First-principles data

Fe₃Li₂TeO₈ (P6₃mc, no. 186), (0001) biaxial strain, ε = +3%; PBEsol; density of states within about 0.4 eV of the Fermi energy 0.504 states/eV per atom; spin polarisation near the Fermi level -41.76 %; maximum atom-resolved spin moment 3.769 Bohr magnetons
YSc (P-6m2), +1.2% biaxial strain in the (0001) plane; PBE; density of states within about 0.2 eV of the Fermi energy 1.931 states/eV per atom; energy difference ΔE with respect to the unstrained lattice 2.454 meV/atom; average of the two in-plane principal stresses (tension taken as positive) 1.143 GPa
molybdenum gallium selenide Mo₄GaSe₈ (F4̄3m, no. 216); PBEsol; ΔEf -0.62 eV/atom
Mg2SnSiN4 (I-4), +1.5% biaxial strain in the (100) plane; HSE06@PBE; calculated smallest valence-to-conduction band gap at the same k-point 3.337 eV
ordered Sn₀.₂₅Ge₀.₅Si₀.₂₅O₂ (P2/m, no. 10), (001) biaxial strain, ε = +0.5%; MACE-MPA-0 (machine-learned potential); average volume per atom 10.0 Å³/atom
lead-tin yellow type I (Pb₂SnO₄) (P4₂/mbc, no. 135), (100) biaxial strain, ε = -1.2%; PBEsol0; calculated band gap 3.83 eV
Zn₄PbSe₃Te₂ (R3m, no. 160); SevenNet-l3i5 (machine-learned potential); lowest optical-branch frequency at the BZ center (negative for an imaginary mode) 12.47 1/cm
TaNb2VO10 (Pm), +2.4% uniaxial strain along [010], other dimensions held; PBE; average nearest-neighbor distance ⟨dNN⟩ 1.843 Å; minimum first-shell distance around Ta 1.849 Å; d_max from Ta to its first coordination shell 2.240 Å
zirconium aluminum carbide Zr₃Al₃C₅ (P6₃/mmc, no. 194), uniaxially strained by +1% along [0001]; r²SCAN; density of states within about 0.4 eV of the Fermi energy 0.086 states/eV per atom; energy difference ΔE with respect to the unstrained lattice 1.319 meV/atom; longitudinal stress in uniaxial tension (+) or compression (−) 3.429 GPa
FeGa (Pm-3m); PBEsol; elastic constant C12 167.4 GPa; elastic constant C44 137.3 GPa; maximum atom-resolved spin moment 0.714 Bohr magnetons; Hill-averaged Poisson ratio 0.302; isotropic aggregate VP 5.995 km s⁻¹; S-wave velocity of the polycrystalline material 3.191 km s⁻¹
t-hafnium oxide; PBEsol; static dielectric constant ε0 53.8 [measured: HfO2 (phase not stated): static permittivity 25 (298 K)]
Li₁₆Hf₆Fe₇ intermetallic (Fm3̄m, no. 225); PBE; average volume per atom 15.3 Å³/atom
Ga5ScN6 (R3); PBEsol; static dielectric constant ε0 11.3
Li2AgAl (F-43m), on the lattice of Li2AgSn; rev-vdW-DF2; density of states within about 0.2 eV of the Fermi energy 0.364 states/eV per atom; average Fermi velocity 9.263 10⁵ m/s
Si₂GeO₆ (C222, no. 21), pressure: 7.5 GPa; PBEsol+D3(BJ); average volume per atom 13.4 Å³/atom
CuBr, sheet; vdW-DF; valence band maximum below the vacuum level 5.45 eV
In₆PAs₂Sb₃ (Cm, no. 8), (100) biaxial strain, ε = +0.5%; optB88-vdW; density of states within about 0.4 eV of the Fermi energy 0.437 states/eV per atom
4H-cadmium telluride (P6₃mc, no. 186); PET-MAD-S 1.6 (machine-learned potential); average volume per atom 35.2 Å³/atom [measured: CdTe (F-43m): volume 34.01 Å³/atom (diffraction)]
calcium titanium lead oxide Ca₂TiPbO₆ (P4/mmm, no. 123); MACE-MPA-0 (machine-learned potential); G_VRH 66.89 GPa; isotropic Young's modulus in the Voigt–Reuss–Hill (VRH) scheme 174.1 GPa; elastic constant C11 243.3 GPa; elastic constant C12 119.0 GPa; elastic constant C13 81.74 GPa; elastic constant C33 265.4 GPa
ordered Hf₀.₂₅Ti₀.₇₅O₂ (C2/m, no. 12); GFN1-xTB (tight binding) (remark: doubtful); CBM effective mass 1.32 mₑ
ordered Mg₀.₂₅Cd₀.₅Hg₀.₂₅Se (Pmm2, no. 25), uniaxially strained by +1.5% along [010]; PBE; a 4.372 Å; unit cell dimension b 8.834 Å; unit-cell edge length c 6.094 Å; D_calc 5.402 g/cc; average nearest-neighbor distance ⟨dNN⟩ 2.650 Å; minimum first-shell distance around Hg 2.706 Å
Sc5GaN6 (P3m1), on the lattice of In5GaN6; MACE-MPA-0+D3(BJ) (machine-learned potential); G_VRH 46.37 GPa; isotropic Young's modulus in the Voigt–Reuss–Hill (VRH) scheme 118.2 GPa; elastic constant C11 164.2 GPa; elastic constant C12 64.19 GPa; elastic constant C13 54.71 GPa; elastic constant C33 120.3 GPa
ordered Ta₀.₅Nb₀.₅N (Pmma, no. 51), +1% strain along the [010] axis, no transverse cell relaxation; vdW-DF; density of states within about 0.2 eV of the Fermi energy 0.183 states/eV per atom
strontium manganese zinc arsenide Sr₂Mn₂ZnAs₃ (I4mm, no. 107); SevenNet-0 (machine-learned potential) (remark: not the ground state); average volume per atom 21.6 Å³/atom